{"formula": "Sc5Pt4Ga(110)", "sg": "P4/mmm, No. 123", "case": "t_film = 9.3 Å", "xc": "HSE06 hybrid DFT", "calculated VBM–CBM gap [eV]": 0.00}
{"formula": "Sc2RuIn", "sg": "P4/mmm", "case": "(110) surface, 4.6 Å film", "xc": "AM05", "calculated VBM–CBM gap [eV]": 0.00}
{"formula": "NaBH3(100)", "sg": "P-1, No. 2", "case": "t_film = 14.3 Å", "xc": "DFT (PBEsol)", "remark": "doubtful: a missing or small moment may come from starting with too little spin, or none", "calculated VBM–CBM gap [eV]": 0.00}
{"formula": "MnCo4Al5", "sg": "P4/mmm", "xc": "HISS", "calculated VBM–CBM gap [eV]": 0.00}
{"formula": "ordered Al0.25In0.5Ga0.25Se0.5S0.5", "sg": "Cm, No. 8", "xc": "TPSSh", "calculated VBM–CBM gap [eV]": 2.28}
{"formula": "Zr2Ta3Ge4", "sg": "P21/c", "case": "(010) surface, 3.5 Å film", "xc": "HSE06 hybrid DFT", "calculated VBM–CBM gap [eV]": 0.00}
{"formula": "AlBN2(010)", "sg": "Pc, No. 7", "case": "t_film = 16.9 Å", "xc": "r2SCAN meta-GGA", "calculated VBM–CBM gap [eV]": 3.37}
{"formula": "NbSn2(100)", "sg": "I4/mmm, No. 139", "case": "t_film = 7.3 Å", "expt.": "bulk NbSn2 (Fddd): band gap 0 eV (a metal, no gap)", "xc": "r2SCAN meta-GGA", "calculated VBM–CBM gap [eV]": 0.00}
{"formula": "Pt3PdNi4", "sg": "P4mm", "case": "(110) surface, 7.6 Å film", "xc": "HSE06 hybrid DFT", "calculated VBM–CBM gap [eV]": 0.00}
{"formula": "InGa4Bi(11-20)", "sg": "P6/mmm, No. 191", "case": "t_film = 9.5 Å", "xc": "r2SCAN meta-GGA", "calculated VBM–CBM gap [eV]": 0.00}
{"formula": "BaPbVO4", "sg": "Cmcm, No. 63", "xc": "r2SCAN meta-GGA", "calculated VBM–CBM gap [eV]": 0.00}
{"formula": "La5CoAu2(100)", "sg": "Pbam, No. 55", "case": "t_film = 9.0 Å", "xc": "vdW-DF-cx", "calculated VBM–CBM gap [eV]": 0.00}